DFT results

When SrAg2 (Imma) is measured, the volume is 25.57 Å³/atom (diffraction). According to r²SCAN, SrAg2 (Imma) has a V/N of 26 A^3/atom.

At the HSE level, Sr<sub>5</sub>ZnNb<sub>36</sub>O<sub>96</sub> (No. 5) shows a computed E<sub>g</sub> of 3.4 eV.